First-principles data

Task: estimate the DFT (PBE) result for Au3 Fe1 (#12).
Answer: magnetic moment 0.77 μ_B/atom
Experimentally, Au3 Fe1 (alloy, Fm-3m) has a saturation moment per atom of 0.725 μB.

Task: estimate the DFT-LDA result for Pb4 S1 Se3 (#25) (remark: doubtful; without LO-TO splitting).
Answer: highest-frequency Γ mode without LO–TO splitting 181 cm⁻¹

Q: What does MACE-MPA-0 (machine-learned potential) give for Hf1 S4 Ti1 (#166)?
A: The ΔHf is -1.15 eV atom⁻¹.

Task: estimate the LDA (VWN) result for RuCoGeSi (P4mm).
Answer: DOS within ~0.2 eV of EF 0.531 states/eV per atom

Q: What does DFT (PBEsol) give for Hf1 Mo1 Si1 (#62) (biaxial ε∥ = +1.5%, (001) plane)?
A: The average volume per atom is 16.5 Å³ per atom.

Task: estimate the r2SCAN+D3(BJ) result for MoTiSe2Te2 (P3m1).
Answer: DOS within ~0.2 eV of EF 0.235 states/eV per atom

Task: estimate the r2SCAN meta-GGA result for Fe12Pt3Pd (I4/mmm) (+2% uniaxial strain along [001]).
Answer: DOS within ~0.4 eV of EF 0.817 states/eV per atom, spin polarization near the Fermi level -69.81 % and maximum local spin moment 3.059 μ_B

Task: estimate the DFT (PBEsol) result for MgZnO2 (R-3m) (+2.4% biaxial strain in the (0001) plane).
Answer: lowest zone-center optical phonon frequency (negative if imaginary) 153.3 cm⁻¹, average high-frequency dielectric constant 4.132, long-wavelength refractive index n∞ averaged over polarisation directions 2.033 and Δn (ne − no) -0.037

Q: What does DFT (PBE) give for Co5 Pt1 Ti4 (#123) (biaxial ε∥ = +2%, (001) plane)?
A: The DOS within ~0.2 eV of EF is 1.004 states/eV per atom and the mean in-plane normal stress in the tension-positive convention is 5.794 GPa.

Task: estimate the PET-OMAD-S (machine-learned potential) result for Al2 Co1 Ni1 (#123) (biaxial ε∥ = +2.4%, (100) plane).
Answer: average volume per atom 11.8 Å³ per atom

Q: What does HSE06 hybrid DFT give for AlScO3 (P3m1)?
A: The calculated electronic band gap is 5.28 eV.

Task: estimate the DFT (PBEsol) result for Hf1 Si4 Ti2 W1 (#6) (biaxial ε∥ = +1.5%, (001) plane).
Answer: average volume per atom 15.1 Å³ per atom

Task: estimate the r2SCAN meta-GGA result for Lu2CH2 (#119).
Answer: lowest zone-center optical phonon frequency (negative if imaginary) 96.14 cm⁻¹

Task: estimate the DFT-LDA result for Mo1 Nb1 S4 (#187) (biaxial ε∥ = +1.2%, (0001) plane).
Answer: average volume per atom 17.9 Å³ per atom

Task: estimate the SevenNet-0 (machine-learned potential) result for Hf1 N3 Ta1 W1 (#44) (remark: doubtful: it relaxed to a cell whose proportions differ from the given one's by over 8%).
Answer: lowest zone-center optical phonon frequency (negative if imaginary) -109.1 cm⁻¹

Q: What does DFT (PBEsol) give for Mn1 Se1 (#225) (remark: not the ground state)?
A: The magnetic moment is 2.16 μ_B/atom.